Computed values

With HSE06, we obtain for Ag2GaAlS4 (I-4) a total magnetic moment per atom of 0.00 μ_B/atom.
Calculations on CuMg₂GaSe₄ (I-4, #82) with Meep, on r2SCAN+rVV10 with the gap of HSE06 yield a flat-lens zone efficiency η under 633 nm illumination of 60.5 %.
Calculations on AuPb3 (I-42m) with linear response in PBEsol, with spin-orbit coupling yield an e-ph coupling parameter in the presence of spin-orbit interaction of 1.10.
With r2SCAN, we obtain for the (130) Mn₂Co surface (Cmcm, #63) a γ_surf of 2.19 J/m^2.
With r2SCAN, we obtain for the (31-1) Ni₃Pd₄ surface (C2/m, #12) an electron work function of 4.77 eV.
With r2SCAN+U, we obtain for IrVO₅ (C2/c, #15) a ΔEf of -1.54 eV atom⁻¹.
With r2SCANh, we obtain for Hf₇TiO₁₆ (P1, #1) a high-frequency dielectric constant of 4.69, a lowest optical phonon frequency at Γ of 98 cm^-1 and a highest Γ-point phonon frequency including LO–TO splitting of 814 cm^-1.
Calculations on PtSiSb (Pbca, #61) (temperature: 300, mass of: Si, mass: 121.8) with Boltzmann equation in r2SCAN+rVV10, with Si's mass set to 121.8 yield a Tr(κph)/3 at T = 300 K from the phonon Boltzmann equation at the r2SCAN level, with one atomic species assigned a different mass of 11.33 W m-1 K-1, a maximum directional κL at 300 K from the r2SCAN phonon Boltzmann transport equation with one element's mass modified of 13.66 W m-1 K-1, a lattice thermal conductivity along the least conductive direction at 300 K (BTE, r2SCAN, one element's atomic mass modified) of 9.22 W m-1 K-1, a κL,max/κL,min at 300 K (r²SCAN, BTE, mass of one element modified) of 1.48, an isotopically pure average lattice thermal conductivity at 300 K (r2SCAN, BTE, one element's mass changed) of 11.47 W m-1 K-1 and an average phonon linewidth-to-frequency ratio at 300 K from the r2SCAN Boltzmann transport equation with the mass of one element modified of 0.33 %.
Calculations on KFe2S3 (Cmcm) with r2SCAN yield a shear modulus μ of 11 GPa and a Young modulus of 29 GPa.
Calculations on Mg₂CdSe₃ (Cc, #9) with r2SCANh (remark: without LO-TO splitting) yield a highest-frequency Γ mode without LO–TO splitting of 300 cm^-1.
Calculations on Y₃InSe₆ (Cmc2₁, #36) with r2SCAN+rVV10 yield a volumetric mass density of 5.34 g/cm3, a decomposition energy ΔEd (compound minus competing phases) of 17 meV per atom and a cohesive energy Ec of 4.98 eV atom⁻¹.
With the Bethe-Salpeter equation for an X-ray absorption spectrum (on r2SCAN's bands), we obtain for Ba₂(CN₂)Br₂ (C2/m, #12) a BSE absorption cross-section at the first C K-edge peak of 12.5 Mb.
With r2SCAN, we obtain for Ni₂MnAl (Fm-3m, #225) a total magnetic moment per atom of 1.20 μ_B/atom.
Calculations on LaNiSi₂ (Cmcm, #63) with PBEsol yield a shear modulus μ of 73 GPa and a Young modulus of 181 GPa.
With PBEsol, we obtain for Zr₂CS MAX phase (P6₃/mmc, #194) (wavelength: 633, thickness: 10) a CIE b* of 6, a metric chroma (C*) of 6, a solar absorption efficiency of a flat surface of 46 %, a visible light transmittance of a film 10 nm thick of 36 %, a hyperbolic window width ΔE of 0.00 eV and a polarization contrast in reflectance at 633 nm of 9 points.
With HSE06, we obtain for podlesnoite (BaCa₂(CO₃)₂F₂) a low-frequency dielectric constant of 9.1.
With r2SCAN, we obtain for wurtzite CdSe (P63mc) a largest longitudinal-mode acousto-optic figure of merit of 12.60 10⁻¹⁵ s³/kg, a maximum Brillouin figure of merit n⁷p²/(ρv) of 23.3 10⁻⁹ m² s/kg, a pressure dependence of the mean index of refraction d⟨n⟩/dP of -7.34 10⁻³ per GPa and a highest photoelastic stress coefficient of 26 per TPa.
With r2SCAN, from the optical spectrum, we obtain for PuIn (P4/mmm, #123) a plasma frequency of the conduction electrons of 2.35 eV.
Calculations on BaPdGa (P2₁3, #198) with r2SCAN yield a volume of 27.3 Å³/atom.
Calculations on CaNiIn₃ (Pnma, #62) with r2SCAN yield a volume of 22.2 Å³/atom.
Calculations on Al₄SiO₈ (C2/m, #12) with a fit to the RPA's screening (on r2SCAN's bands) yield an inverse screening length of 1.47 Å⁻¹.
Calculations on half-Heusler ZrCoSb (F-43m) with derived from AMSET without the carriers' screening of phonons (r2SCAN's bands fitted to HSE06's, with spin-orbit coupling), and from the phonons' Boltzmann equation (r2SCAN) yield a p-type zT_max at 600 K with κ_lat extrapolated from 300 K of 0.358.
In experiments on NdCuSb2 (P4/nmm), the volume is 23.15 Å³/atom (diffraction). With r2SCAN, we obtain for NdCuSb₂ (P4/nmm, #129) a volume of 24.1 Å³/atom.
With r2SCAN+rVV10, harmonic, we obtain for Ba₂TeO₅ (Pnma, #62) (element: Te) a square root of the one-axis MSD of tellurium atoms at 298 K from vdW-corrected r²SCAN of 0.061 Å.